Computed values

Within DFT-r2SCAN, RbCuO$_2$ [No. 11] is found to have a mean atomic volume of 19.5 Å^3/atom. When RbCuO2 (Cmcm) is measured, the volume is 19.50 Å³/atom (diffraction).

Within rVV10, As$_4$SO$_3$ [No. 1] is found to have a mean atomic volume of 19.2 Å^3/atom.